TaVB4 in P6/mmm, hexagonal by r2SCAN+rVV10 => bulk modulus 280 GPa
Ba2GaSe4 in P21/c, monoclinic by r2SCAN+rVV10 => bulk modulus 36 GPa
half-Heusler ZrPtSn by r2SCAN+rVV10 => bulk modulus 151 GPa
Hf2TcIn in P4/mmm, tetragonal by r2SCAN+rVV10 => bulk modulus 146 GPa
CuNiPdO4 in Imma, orthorhombic by r2SCAN => bulk modulus 179 GPa
Ta2CH2 in P-3m1, trigonal by r2SCAN => bulk modulus 233 GPa
Zr6NiGa2 in P-62m, hexagonal by r2SCAN+rVV10 => bulk modulus 115 GPa
Mg3Au2Zn in Cmmm, orthorhombic by r2SCAN => bulk modulus 79 GPa
trirutile-type NiSb2O6 by r2SCAN+U+rVV10 => bulk modulus 207 GPa
CsC2N5 in C2/c, monoclinic by r2SCAN => bulk modulus 15 GPa
AgCd2AlS4 in I-42m, tetragonal by r2SCAN => bulk modulus 64 GPa
YIr2O6 in P-31m, trigonal by r2SCAN => bulk modulus 165 GPa
Ba3Nb4O13 in C2/c, monoclinic by r2SCAN => bulk modulus 42 GPa
Mg2Cd2Te3Se in C2, monoclinic by r2SCAN+rVV10 => bulk modulus 43 GPa
NaNiAsO4 in R-3, rhombohedral by r2SCAN => bulk modulus 80 GPa
rhombohedral Sb2Se3 by r2SCAN+rVV10 => bulk modulus 36 GPa [lab value: Sb2Se3 (Pnma): bulk modulus 32.7 GPa (powder, pressure-volume equation of state)]
Mg7Hf2Ni2 in Cmmm, orthorhombic by r2SCAN => bulk modulus 58 GPa
Y4IrSe3 in Cmmm by r2SCAN+rVV10 => bulk modulus 74 GPa
Ag8Cd15PdAl8O32 in C2 by r2SCAN => bulk modulus 106 GPa
B-phase VO2 by r2SCAN+U+rVV10 => bulk modulus 185 GPa [lab value: VO2 (C2/m): bulk modulus 129.1 GPa (nanostructure, X-ray diffraction in a diamond anvil cell)]
MgCdZn2O4 in Pm, monoclinic by r2SCAN => bulk modulus 129 GPa
Sc5Se8 in C2/m, monoclinic by r2SCAN+rVV10 => bulk modulus 49 GPa
GdZrNi2As2 in P63/mmc by r2SCAN => bulk modulus 134 GPa
CsNa5Te3 in Cmcm, orthorhombic by r2SCAN+rVV10 => bulk modulus 19 GPa